First-principles data

We ran HSE06@PBE on a (10-10) film of gallium antimonide (thickness of about 11 Å, with substitution of the outermost Sb by P) and found that its electron affinity is 4.25 eV.
When the (110) surface of SnGe (F-43m) (4.3 Å film, hydrogen-capped) is calculated with PBE, the electron affinity is 3.12 eV.
We ran PBE on the (110) surface of CdBiS2Br (C2/m) (7.8 Å film) and found that its electron affinity is 4.21 eV.
We ran MS2 on the (100) surface of MgSb2O6 (P42/mnm) (9.5 Å film) and found that its electron affinity is 6.27 eV.
We ran PBEsol on the (11-20) surface of AlGaScN3 (P3m1) (slab thickness = 6.1 Å) and found that its electron affinity is 3.61 eV.
When the (11-20) surface of silver chromium disulfide (R3m) (slab thickness = 6.9 Å) is calculated with PBEsol, the electron affinity is 4.72 eV.
When the (100) surface of PdCs2I6 (I4/mmm) (slab thickness = 18.5 Å) is calculated with PBEsol, the electron affinity is 5.35 eV.
When the (11-20) surface of AgHF2 (R-3m) (5.6 Å film) is calculated with HSE03, the electron affinity is 3.36 eV.
We ran PBE on the (100) surface of Ga5P2As3 (Imm2) (slab thickness = 7.9 Å) and found that its electron affinity is 3.91 eV.
We ran HSE06 on a phosphorus dopant on a sulfur site in a sheet of tin disulfide (site fraction 1/24) (remark: doubtful) and found that its electron affinity is 5.77 eV.
As measured, PbS (Fm-3m) has an electron affinity of 4.6 eV (300 K). When the (110) surface of galena (lead sulfide) (Fm-3m) (slab thickness = 14.6 Å) is calculated with HSE06, the electron affinity is 4.02 eV.
We ran HSE06@PBE on an arsenic dopant on a selenium site in a sheet of Al2SeS (site fraction 1/9) (remark: doubtful) and found that its electron affinity is 4.98 eV.
When the (010) surface of AlIn2Sc2N5 (Imm2) (slab thickness = 9.1 Å) is calculated with PBE, the electron affinity is 2.83 eV.
Measurements on SnO2 (P42/mnm) find an electron affinity of 4.3 eV. We ran RPBE on the (110) surface of rutile tin dioxide (slab thickness = 10.1 Å) and found that its electron affinity is 6.22 eV.
When MoTe2 (P63/mmc) is measured, the electron affinity is 4.14 eV (film, 5.6 nm, UPS valence edge combined with the Tauc gap). When a sheet of 2H-molybdenum ditelluride (P6_3/mmc) (2-layer stack) is calculated with PBE0@PBE, the electron affinity is 3.29 eV.
We ran PBE on a sheet of WMoO6 (Pm) (1 layer) (remark: doubtful) and found that its electron affinity is 7.65 eV.